Computed values

At the revPBE+D3 level, simple cubic Bi shows a volume of 34.2 Å³ per atom. When Bi (R-3m) is measured, the volume is 35.39 Å³/atom (diffraction).